r²SCAN+rVV10 run on RaBrCl (Pnma) finished: calculated least direct gap with spin-orbit coupling = 5.03 eV
r²SCAN+rVV10 run on Cs6PbBr8 (R-3) finished: calculated least direct gap with spin-orbit coupling = 3.63 eV
r²SCAN+rVV10 run on Sc(OH)I2·5H2O (P-1) finished: calculated least direct gap with spin-orbit coupling = 3.81 eV
r²SCAN+rVV10 run on Ba2OTe (Cmcm) finished: calculated least direct gap with spin-orbit coupling = 1.88 eV [observed: Ba2OTe (P4/nmm): optical gap 2.93 eV (for light polarised perpendicular to c, at an unstated temperature, by optical absorption, on a thin flake of a single crystal)]
DFT-r2SCAN run on BiCdNpO6 (P-31c) finished: calculated least direct gap with spin-orbit coupling = 0.37 eV
DFT-r2SCAN run on Sr6Bi2Al12O27 (R3) finished: calculated least direct gap with spin-orbit coupling = 3.47 eV
r²SCAN+rVV10 run on Pb3Ga2Cl8 (C2/m) finished: calculated least direct gap with spin-orbit coupling = 2.00 eV
r²SCAN+rVV10 run on KSnS3 (P-1) finished: calculated least direct gap with spin-orbit coupling = 1.81 eV
r²SCAN+rVV10 run on NaHgScCl6 (P-31c) finished: calculated least direct gap with spin-orbit coupling = 3.23 eV
r²SCAN+rVV10 run on CdZn2AsI3 (Pm) finished: calculated least direct gap with spin-orbit coupling = 1.77 eV
DFT-r2SCAN run on NaPbF3 (R3c) finished: calculated least direct gap with spin-orbit coupling = 4.61 eV
r²SCAN+rVV10 run on LiInGaI3 (P21/m) finished: calculated least direct gap with spin-orbit coupling = 2.08 eV
DFT-r2SCAN run on Lu2WO6 (P2_12_12_1) finished: calculated least direct gap with spin-orbit coupling = 3.68 eV
DFT-r2SCAN run on Zr2CoIrBi2 (Pm) finished: calculated least direct gap with spin-orbit coupling = 0.99 eV
r²SCAN+rVV10 run on TlHBr (Immm) finished: calculated least direct gap with spin-orbit coupling = 2.64 eV
r²SCAN+rVV10 run on Rb2TeSe2 (Imm2) finished: calculated least direct gap with spin-orbit coupling = 0.73 eV
r²SCAN+rVV10 run on Cs2PoO3 (P321) finished: calculated least direct gap with spin-orbit coupling = 3.62 eV
r²SCAN+rVV10 run on C14H10IN3O2 (P-1) finished: calculated least direct gap with spin-orbit coupling = 2.13 eV
r²SCAN+rVV10 run on K2WSe4 (Pnma) finished: calculated least direct gap with spin-orbit coupling = 1.35 eV
DFT-r2SCAN run on CdVSbO6 (P-31c) finished: calculated least direct gap with spin-orbit coupling = 2.04 eV
DFT-r2SCAN run on Pa(SeO3)2F (C2/c) finished: calculated least direct gap with spin-orbit coupling = 2.91 eV
r²SCAN+rVV10 run on Tl2PbHgO2 (P2_1/m) finished: calculated least direct gap with spin-orbit coupling = 0.40 eV
r²SCAN+rVV10 run on MgTlSb (Pnma) finished: calculated least direct gap with spin-orbit coupling = 0.76 eV
r²SCAN+rVV10 run on K2SrCdI6 (R3) finished: calculated least direct gap with spin-orbit coupling = 2.82 eV